Simulation summary

1. strontium scandium titanium oxide Sr<sub>2</sub>ScTiO<sub>6</sub> (space group No. 12), neutral Sc on the Sr site (ScSr), 30-atom cell: r2SCAN N(E) within ~0.4 eV of E<sub>F</sub> 0.348 states/eV per atom, spin polarization near E<sub>F</sub> -32.65 %, total magnetization of the cell 1.994 μB, maximum local spin moment 0.436 μB
2. platinum tantalum sulfide PtTa<sub>2</sub>S<sub>6</sub> (space group No. 12): SOGGA N(E) within ~0.4 eV of E<sub>F</sub> 0.138 states/eV per atom
3. Pd-Au-Bi compound Pd<sub>14</sub>AuBi (space group No. 123), neutral Pd monovacancy (VPd) (site 2 of 5), 32-atom cell: r2SCAN+SOC N(E) within ~0.4 eV of E<sub>F</sub> 1.233 states/eV per atom
4. manganese platinum nickel nitride MnPtNi<sub>2</sub>N (space group No. 123): HSE06 maximum local spin moment 3.583 μB
5. epsilon-indium(II) selenide (space group No. 187), Co incorporated on the In sublattice (CoIn) (site 2 of 2), 1 in 16: r2SCAN+D3(BJ) total magnetization of the cell 2 μB, maximum local spin moment 2.158 μB
6. PdBaAsO<sub>5</sub> (space group No. 15), Te incorporated on the As sublattice (TeAs), 1 in 4: r2SCAN calculated largest energy gap near the Fermi level 0.655 eV, calculated highest occupied to lowest unoccupied eigenvalue gap 0.000 eV
7. Hf-Nb-Pd compound Hf<sub>2</sub>NbPd<sub>9</sub> (space group No. 123), Mo incorporated on the Hf sublattice (MoHf), 1 in 4: r2SCAN+rVV10 ΔE<sub>sub</sub> 3.2 eV
8. Mn-Fe-Ni compound MnFe<sub>2</sub>Ni<sub>3</sub> (space group No. 12): PBEsol (remark: doubtful) lowest zone-centre optic mode frequency (negative when imaginary) 137.3 cm^-1
9. francium lithium magnesium telluride FrLiMgTe<sub>2</sub> (space group No. 119), neutral Li monovacancy (VLi), 25-atom cell, from the pure elements: PBEsol defect formation enthalpy ΔH<sub>f</sub> 2.8 eV
10. Ti-Mo-Pt compound Ti<sub>3</sub>Mo<sub>2</sub>Pt (space group No. 123), neutral Pt on the Mo site (PtMo), 24-atom cell: r2SCAN average displacement of first-nearest-neighbor atoms away from the defect site 0.022 Å, largest displacement of a host atom 0.043 Å
11. Mn3WO6 (space group R3): r2SCAN length of lattice vector a 5.284 Å, unit-cell parameter c 14.03 Å; vs measured: a = 5.323, c = 14.059 Å (Ni3TeO6-type, 290 K, hexagonal setting, combined synchrotron X-ray and neutron powder Rietveld refinement)
12. Sr-La compound SrLa<sub>2</sub> (space group No. 139): MACE-MPA-0 (machine-learned potential) (remark: without LO-TO splitting) maximum zone-center phonon frequency (no LO-TO splitting) 101 cm^-1